Simulation summary

Formula & Symmetry & Case & Method & Remark & Result & expt. \\
\hline
seifertite (silica) & Pbcn & - & DFT-PBEsol & - & theoretical lowest direct bandgap 5.627 eV & SiO2 (P42/mnm): optical gap = 8.75 eV (single crystal, 290 K, optical absorption threshold) \\
Ru5Ir2Ni & R-3m & - & MACE-MPA-0 (machine-learned potential) & - & volume 14.1 A^3/atom & - \\
GdNiIn2 & Cmcm & - & DFT-PBEsol & - & length of lattice vector a 4.308 Å; cell length b 10.30 Å; lattice parameter c 7.327 Å; mass density 9.106 g/cm^3; mean nearest-neighbor separation 2.705 Å & a = 4.335, b = 10.452, c = 7.327 Å (on the paper's own axes) \\
Mn7Ga2O6 & C2/m & - & PBEsol+DMFT & - & largest local d moment surviving at long times in the paramagnet 4.662 μB; highest instantaneous on-site magnetic moment of the d electrons 4.702 μB & - \\
Fe2NiAlC & P4/mmm & - & DFT-HSE06 & - & magnetic moment 0.99 Bohr magnetons per atom & - \\
BaMnOsO6 & P312 & -4.5% biaxial strain parallel to (0001) & DFT-r2SCAN & - & magnetic moment 0.56 Bohr magnetons per atom & - \\
CuInSbSe4 & Imma & - & r2SCAN+D4 & - & formation enthalpy -0.38 eV atom⁻¹ & - \\
K5HF4 & R-3m & - & vdW-DF & doubtful: it includes the strain energy of another functional's geometry & formation enthalpy -2.54 eV atom⁻¹ & - \\
Ni4Cu3Zn & I4/mmm & ε_biax = -2.4% in the (100) plane, all other strains zero & MGGAC & doubtful: the average over energy may be far from the value at the Fermi level itself, and can even change the other way & electronic density of states near the Fermi level (within about 0.2 eV) 0.985 states/eV per atom & - \\
GaBi4Se7 & P-3m1 & - & r2SCAN+rVV10 & - & formation enthalpy -0.40 eV atom⁻¹ & - \\
MnRu2PdCo2 & P4mm & - & DFT-PBEsol & not the ground state & mass density 10.87 g/cm^3; mean nearest-neighbor separation 2.512 Å; length of lattice vector a 2.605 Å; lattice parameter c 10.84 Å; Ru-site bond distance averaged over the first neighbor shell 2.635 Å & - \\
CrRuP & Pnma & - & DFT-r2SCAN & - & volume 13.4 A^3/atom & - \\
Sc3TiSn2N2 & P3m1 & -1.6% biaxial strain parallel to (0001) & mBEEF & - & electronic density of states near the Fermi level (within about 0.2 eV) 0.373 states/eV per atom & - \\
Sc5TiRu8In2 & P2/m & - & DFT-PBEsol & without LO-TO splitting & highest optical phonon frequency at Γ 294 cm-1 & - \\
KHg2PSe4 & I222 & - & MGGAC & doubtful & directional harmonic mean hole mass ⟨1/m_h*⟩⁻¹ 0.398 mₑ & - \\
3C-SiC & F-43m & - & DFT (LDA) & - & volume 10.2 A^3/atom & volume = 10.35 Å³/atom (diffraction) \\
Ti3Ni4Ge4 & Immm & +0.5% biaxial strain parallel to (001) & DFT-PBEsol & - & volume 13.6 A^3/atom & - \\
W5Rh & P4/mmm & - & DFT-PBEsol & - & electronic density of states near the Fermi level (within about 0.2 eV) 1.051 states/eV per atom; G_H 98.27 GPa; VRH-averaged elastic modulus E 266.6 GPa; elastic tensor component C11 418.2 GPa; elastic tensor component C12 259.2 GPa; elastic tensor component C13 263.1 GPa & - \\
NbNiPt & Pma2 & - & PBEsol+DMFT & - & largest local d moment surviving at long times in the paramagnet 0.297 μB; highest instantaneous on-site magnetic moment of the d electrons 1.784 μB; effective mass enhancement 1.290 & - \\
Nb2Mo5W5 & P2/c & - & DFT-PBEsol & - & volume 15.8 A^3/atom & - \\
Pd9NiIn2 & P4/mmm & - & PET-OMat-S (machine-learned potential) & - & bulk modulus K 148 GPa & - \\
Na4AlGaF10 & C2/m & +1.8% shear strain between [100] and [010] & DFT-HSE06 & - & theoretical lowest direct bandgap 8.257 eV; median photon energy of the optical transitions 18.16 eV & - \\
LuMoN3 & Ama2 & - & rSCAN & - & theoretical band gap E_g 1.21 eV & - \\
hexagonal WSi2 & P6222 & +1.6% uniaxial strain along [1-100], other dimensions held & LDA+SOC & - & theoretical band gap E_g 0.00 eV & WSi2 (hexagonal, P6222): band gap = 0.4 eV (film, from temperature dependence of resistivity, resistivity versus temperature) \\